{"formula": "YMg2Cu9", "sg": "P6_3/mmc", "lab value": "Debye temperature = 320 K (calorimetric, linear fit of C/T against T^2 below 9 K)", "xc": "DFT-r2SCAN", "remark": "metallic, and in good metals electrons carry most of the heat", "bulk over shear modulus": 2.43, "longitudinal sound speed [km/s]": 5.03, "transverse sound speed [km/s]": 2.60, "mean sound speed [km/s]": 2.91, "Debye temperature [K]": 357, "minimum lattice thermal conductivity [W/(m K)]": 0.97}
{"formula": "ScAg2Zn6", "sg": "Immm", "xc": "DFT-r2SCAN", "mean Bader basin volume (Sc) [Å³]": 11.9, "mean Bader basin volume (Ag) [Å³]": 18.2, "mean Bader basin volume (Zn) [Å³]": 16.2}
{"formula": "Mn6AlSi", "sg": "P4/mmm", "xc": "DFT-r2SCAN", "resistivity times mean free path along worst axis [×10⁻¹⁶ Ω m²]": 19.9, "spin polarisation of current [%]": -54}
{"formula": "LaAg2F11", "sg": "Ibam", "xc": "r2SCAN shifted to the HSE06 gap", "refractive index at 589 nm (along a)": 1.91, "refractive index at 589 nm (along b)": 2.23, "refractive index at 589 nm (along c)": 1.86}